Calculated properties

According to r2SCAN meta-GGA, Ga2AuTi (P4/mmm, No. 123) has an atomic volume of 15.9 Å3/atom.

According to r2SCAN meta-GGA, Hf2CeN4 (Cmcm, No. 63) has an atomic volume of 12.9 Å3/atom.

At the r2SCAN meta-GGA level, ZrLu2O5 (P-1, No. 2) shows an atomic volume of 13.1 Å3/atom.

According to r2SCAN meta-GGA, YIrGa3 (Pnma) has an atomic volume of 18.6 Å3/atom.

At the r2SCAN meta-GGA level, PdGdKO3 (C2/m, No. 12) shows an atomic volume of 15.1 Å3/atom. In the lab, it shows a volume of 15.04 Å³/atom (294 K, diffraction).

At the DFT (PBEsol) level, Sc2GeN (P63/mmc, No. 194) shows an atomic volume of 15.0 Å3/atom.

At the r2SCAN meta-GGA level, Al4InCuS8 (R3m, No. 160) shows an atomic volume of 18.5 Å3/atom.

At the r2SCAN+U level, TlRe8Ce8Ca7H48 (F-43m, No. 216) shows an atomic volume of 11.1 Å3/atom.

According to r2SCAN+rVV10, AlAg2BSe4 (I-4, No. 82) has an atomic volume of 21.6 Å3/atom.

At the r2SCAN meta-GGA level, Cr2MnLi3O6 (P-1, No. 2) shows an atomic volume of 8.8 Å3/atom.

According to r2SCAN+rVV10, GaZnSbTe (Pmn21, No. 31) has an atomic volume of 28.3 Å3/atom.

At the r2SCAN+rVV10 level, BaNb2O6 (Pmma) shows an atomic volume of 14.0 Å3/atom. Measurements on BaNb2O6 (P21/c) find a volume of 13.86 Å³/atom (diffraction).

At the r2SCAN+rVV10 level, ZnBaOTe (Cmcm, No. 63) shows an atomic volume of 23.1 Å3/atom.

According to HSEsol, In31SbTe32S16 (Cm, No. 8) has an atomic volume of 32.2 Å3/atom.

According to r2SCAN meta-GGA, NbAuAl2 (P4/mmm) has an atomic volume of 16.3 Å3/atom.

According to r2SCAN meta-GGA, SnAu5 (R32, No. 155) has an atomic volume of 18.4 Å3/atom. In experiments on SnAu5 (R32), the volume is 17.88 Å³/atom (diffraction).